cubic Yb4Rh7Sb6 (#229)
functional: r2SCAN
a: 8.718 Å
experiment: a = 8.652 Å (293 K, diffraction)

tetragonal BeSiP2 (#122)
functional: HSE06
a: 5.104 Å
c lattice constant: 10.18 Å
crystal density: 2.480 g/cm³
average nearest-neighbour interatomic distance: 2.188 Å
average distance from P to its 4 nearest neighbors: 2.209 Å

monoclinic lithium indium pyrophosphate (#4)
functional: HSE06
a: 4.950 Å
length of lattice vector b: 7.078 Å
c lattice constant: 8.514 Å

monoclinic lutetium vanadate (#15), Rh dopant on a Lu site, 1/4 substitution
functional: HSE06
a: 4.957 Å
c lattice constant: 10.92 Å
average distance from the dopant site to its 8 nearest neighbors: 2.292 Å
lattice volume change on a per-atom basis: -1.680 %

rhombohedral thallium arsenic selenide (#160)
functional: r2SCAN
a: 10.08 Å
c lattice constant: 7.192 Å
experiment: a = 9.87, c = 7.094 Å (single crystal)

CoTcCl6 (P-31m)
functional: r2SCAN+rVV10
a: 6.108 Å
c lattice constant: 5.859 Å

delta-Al3Ni2
functional: r2SCAN
a: 4.001 Å
c lattice constant: 4.874 Å
crystal density: 4.873 g/cm³
average nearest-neighbour interatomic distance: 2.421 Å
shortest interatomic distance: 2.418 Å
experiment: a = 4.036, c = 4.9 Å, density = 4.76 g/cm³ (hexagonal)

Sr2Pd4ZnP3 (P-4m2), Cu substituting for Pd (site 1 of 3), 1 in 16
functional: r2SCAN
a: 4.276 Å
c lattice constant: 9.929 Å
average distance from the dopant site to its 4 nearest neighbors: 2.451 Å
lattice volume change on a per-atom basis: -0.454 %

monoclinic Y8P3S4 (#12)
functional: r2SCAN
a: 11.11 Å
length of lattice vector b: 11.13 Å
c lattice constant: 7.860 Å

Fe3Co4NiB4 (Cmm2)
functional: r2SCAN
a: 4.143 Å
length of lattice vector b: 7.205 Å
c lattice constant: 7.062 Å

rhombohedral CdZn3S2Te2 (#160), Ga dopant on a Zn site (next to 1 S and 3 Te), 1/12 substitution
functional: r2SCAN
a: 4.155 Å
c lattice constant: 41.23 Å
average distance from the dopant site to its 4 nearest neighbors: 2.571 Å
lattice volume change on a per-atom basis: 1.423 %

hexagonal pentaniobium trisilicide
functional: PBEsol
a: 7.508 Å
c lattice constant: 5.224 Å
experiment: a = 7.53 Å (Mn5Si3 type, carbon-stabilised)

body-centered cubic columbium, substitutional Gd, 1/32 substitution
functional: PBEsol
a: 3.286 Å
average distance from the dopant site to its 8 nearest neighbors: 2.923 Å
lattice volume change on a per-atom basis: 1.237 %

tetragonal LaRu2GeSi (#107)
functional: r2SCAN
a: 4.263 Å
c lattice constant: 10.08 Å
crystal density: 8.008 g/cm³
average nearest-neighbour interatomic distance: 2.563 Å
shortest interatomic distance: 2.367 Å

trigonal SrLaIr (#156)
functional: PBEsol
a: 4.197 Å
c lattice constant: 6.768 Å

hexagonal YAuO2 (#194)
functional: r2SCAN
a: 3.555 Å
c lattice constant: 12.07 Å
crystal density: 7.992 g/cm³
average nearest-neighbour interatomic distance: 2.087 Å
shortest interatomic distance: 2.023 Å

double perovskite barium dysprosium niobate
functional: PBEsol
a: 8.413 Å
experiment: a = 8.453 Å

2H-tungsten(IV) selenide (#194), Al dopant on a W site, 1/8 substitution
functional: r2SCAN+D3(BJ)
a: 3.338 Å
c lattice constant: 12.94 Å
average distance from the dopant site to its 6 nearest neighbors: 2.528 Å
lattice volume change on a per-atom basis: 1.474 %

monoclinic Cd3Sn4HgTe8 (#12), Pb dopant on a Sn site (site 1 of 2), 1/8 substitution
functional: r2SCAN
a: 15.14 Å
length of lattice vector b: 8.863 Å
c lattice constant: 7.667 Å
average distance from the dopant site to its 6 nearest neighbors: 3.202 Å
lattice volume change on a per-atom basis: 0.575 %

tetragonal SrMg4Pd2 (#136)
functional: r2SCAN
a: 8.418 Å
c lattice constant: 4.333 Å

rhombohedral Cd4ZnSTe4 (#160)
functional: r2SCAN
a: 4.475 Å
c lattice constant: 55.02 Å

MgVRuCo (F-43m)
functional: r2SCAN
a: 5.911 Å

tetragonal Nb3Au2 (#139), Co dopant on an Au site, 1/10 substitution
functional: r2SCAN
a: 3.381 Å
c lattice constant: 15.27 Å
average distance from the dopant site to its 14 nearest neighbors: 2.981 Å
lattice volume change on a per-atom basis: -1.313 %

InGa2AlSe4 (P3m1)
functional: r2SCAN+D3(BJ)
a: 3.810 Å
c lattice constant: 32.86 Å

trigonal Zr3Cr8Al (#156)
functional: r2SCAN
a: 4.987 Å
c lattice constant: 8.020 Å

tetragonal PdAuIn2 (#123)
functional: r2SCAN
a: 3.346 Å
c lattice constant: 6.677 Å
crystal density: 11.84 g/cm³
average nearest-neighbour interatomic distance: 2.874 Å
shortest interatomic distance: 2.852 Å

alpha-tin difluoride (#15), Ge dopant on a Sn site (3-fold site), 12.5% Ge substitution
functional: HSE06
a: 13.83 Å
length of lattice vector b: 5.114 Å
c lattice constant: 14.03 Å
average distance from the dopant site to its 3 nearest neighbors: 1.876 Å
lattice volume change on a per-atom basis: 0.052 %

rhombohedral SnGeSi14 (#160)
functional: r2SCAN
a: 3.906 Å
c lattice constant: 76.70 Å

NbWGe4 (C2/m)
functional: r2SCAN
a: 8.974 Å
length of lattice vector b: 3.354 Å
c lattice constant: 6.705 Å
crystal density: 10.06 g/cm³
average nearest-neighbour interatomic distance: 2.716 Å
conventional unit cell angle β: 111.9 deg

orthorhombic TiSe5 (#63), Te dopant on a Se site (3-fold site), 5% Te substitution
functional: r2SCAN+D3(BJ)
a: 3.581 Å
length of lattice vector b: 13.54 Å
c lattice constant: 12.13 Å
average distance from the dopant site to its 3 nearest neighbors: 2.709 Å
lattice volume change on a per-atom basis: 1.453 %

monoclinic Sc6PAs5 (#12), Te dopant on an As site (site 3 of 3), 1/20 substitution
functional: r2SCAN
a: 6.699 Å
length of lattice vector b: 11.60 Å
c lattice constant: 6.692 Å
average distance from the dopant site to its 6 nearest neighbors: 2.878 Å
lattice volume change on a per-atom basis: 1.003 %

monoclinic Co3CuAl4 (#10)
functional: r2SCAN
a: 4.062 Å
length of lattice vector b: 2.803 Å
c lattice constant: 8.414 Å